monoclinic Mg$_{3}$CdHgSSe$_{4}$ [Pm], +2.4% biaxial strain in the (001) plane by HSE06@PBE -> theoretical band gap E$_{g}$ 1.50 eV
H [Cmmm], +1.5% shear strain between [010] and [100] by HSE06@PBE -> theoretical band gap E$_{g}$ 9.81 eV [experiment: unstrained H2 (P63/mmc): band gap 14.5 eV (vacuum-ultraviolet absorption)]